DFT results

SnZnS2 (space group P-6m2), at 1 GPa by rev-vdW-DF2 (remark: doubtful: the gap is so narrow that the bands may be inverted) → hole mass (harmonic mean over directions) 1.108 m_e
Ni6BSi2 (space group P-62m), uniaxial strain ∥ [0001]: +1.6%, transverse dimensions constant by PET-MAD-S 1.6 (machine-learned potential) → energy relative to the unstrained cell 1.534 meV/atom, uniaxial stress, positive in tension 3.018 GPa
Si5C7 (space group Amm2) by SCAN (remark: doubtful: it includes the strain energy of another functional's geometry) → formation energy 0.84 eV per atom
cobalt pentlandite (Co9S8), uniaxial [001] strain of -2% by r2SCAN → volume 13.4 Å³ per atom; vs experimental value: unstrained Co9S8 (Fm-3m): volume 14.39 Å³/atom (diffraction)
SnTi2SrBa2O9 (space group Cmmm) by MACE-MPA-0 (machine-learned potential) → volume 13.3 Å³ per atom
33R-SiC (space group R3m), -1.6% uniaxial strain along [0001] by r2SCAN → electron effective mass 0.47 electron masses; vs experimental value: unstrained SiC (alpha, wurtzite, P63mc): electron mass 0.6 m_e (300 K)
WC (tungsten monocarbide) (space group P63mc), in the WN lattice by r2SCAN → mean distance to the nearest neighbour 2.009 Å, mean distance from the C site to its 4 nearest neighbours 2.054 Å
ordered Cd0.5Zn0.5WO4 (space group P2) by PBE → lowest optical phonon at the zone centre (negative if imaginary) 63.93 cm⁻¹
FeKSe2 (space group C2/c) by PBEsol (remark: doubtful: the gap is so narrow that the bands may be inverted) → electron effective mass 2.11 electron masses
TiZrHfN3 (space group P3m1), -1.2% biaxial strain parallel to (0001) by PET-MAD-S 1.6 (machine-learned potential) → energy relative to the unstrained cell 3.764 meV/atom, mean in-plane stress, positive in tension -4.550 GPa
gamma-copper monoiodide (space group F-43m), at 4 GPa by PET-OMAD-S+D3(BJ) (machine-learned potential) → volume 23.9 Å³ per atom; vs experimental value: CuI (F-43m) at ambient pressure: volume 29.08 Å³/atom (diffraction)
Bi2CaO4 (space group Cmcm) by BLYP (remark: doubtful: it includes the strain energy of another functional's geometry) → energy relative to the R3m structure 64.22 meV/atom
C-type lanthanum sesquioxide, +1.6% biaxial strain parallel to (111) by PET-MAD-S 1.6 (machine-learned potential) → volume 18.5 Å³ per atom; vs experimental value: unstrained La2O3 (Ia-3): volume 18.62 Å³/atom (diffraction)
GaBP2 (space group P-6m2) by LDA → lowest optical phonon at the zone centre (negative if imaginary) -221.4 cm⁻¹
TiKAsCl2 (space group P-6m2) by r²SCANh → calculated smallest direct gap 0.977 eV
MnSe (space group Fm-3m) by SevenNet-0 (machine-learned potential) → volume 20.0 Å³ per atom; vs experimental value: MnSe (P63mc): volume 24.70 Å³/atom (diffraction)
MgSiO3 (magnesium metasilicate) (space group C2/m) by PBE0@PBE → calculated smallest direct gap 7.780 eV; vs experimental value: MgSiO3 (enstatite, Pbca): band gap 8.8 eV (300 K, normal-incidence specular reflectance)
ZnSe (zinc monoselenide) (space group P6422) by LDA (remark: doubtful) → hole mass (harmonic mean over directions) 0.368 m_e; vs experimental value: ZnSe (phase not stated): hole mass 0.6 m_e (300 K, zincblende and wurtzite not distinguished)
SrPCl (space group I4mm) by PBEsol → formation energy -0.88 eV per atom
NiPt3Si4 (space group Pm), -2% biaxial strain parallel to (001) by PBEsol → longest distance from Ni to its first shell of neighbours 2.849 Å, strain normal to the (001) plane 2.100 %
ScB5N6 (space group P-6m2) by PBE+D3(BJ) → volume 10.2 Å³ per atom
Er (elemental erbium) (space group Fm-3m) by PBEsol → bulk modulus 24 GPa; vs experimental value: Er (hcp, P63/mmc): bulk modulus 44 GPa (equation of state fit)
Hg2AsI (space group R3m), +1.6% biaxial strain parallel to (0001) by PBEsol → density of states within about 0.2 eV of the Fermi level 0.087 states/eV per atom, energy relative to the unstrained cell 4.399 meV/atom, mean in-plane stress, positive in tension 1.288 GPa
Ti2PbSrO6 (space group Amm2) by BLYP → hole mass (harmonic mean over directions) 0.647 m_e
V2Zr2C3N (space group R-3m) by PBEsol → formation energy -0.77 eV per atom
Ga6AlP7 (space group R3m), +3% uniaxial strain along [11-20], other dimensions held by PBE → electron effective mass 0.11 electron masses
ZrSiC2 (space group P3m1) by r2SCAN → hole mass (harmonic mean over directions) 0.296 m_e
TiNiPr2O6 (space group Fm-3m), at 8 GPa by PBEsol → volume 10.8 Å³ per atom
SnSi2O6 (space group C2), uniaxial [100] strain of -0.5% by rigid-ion Morse (force field) (remark: doubtful: it relaxed to a cell whose proportions differ from the given one's by over 8%) → volume 14.8 Å³ per atom
ordered In0.5Ga0.5N (space group P3m1), P3m1 site ordering, fraction of unlike pairs = 25% by MACE-MPA-0+D3(BJ) (machine-learned potential) → volume 13.6 Å³ per atom
ordered CdSe0.2Te0.8 (space group I-4) by HSE06@PBE → calculated band gap 1.41 eV; vs experimental value: CdSe0.2Te0.8 (alloy, F-43m): band gap 1.43 eV (photoluminescence)
ordered Ta0.5Nb0.5S4 (space group P422) by PBEsol (remark: doubtful: it includes the strain energy of another functional's geometry) → formation energy -0.68 eV per atom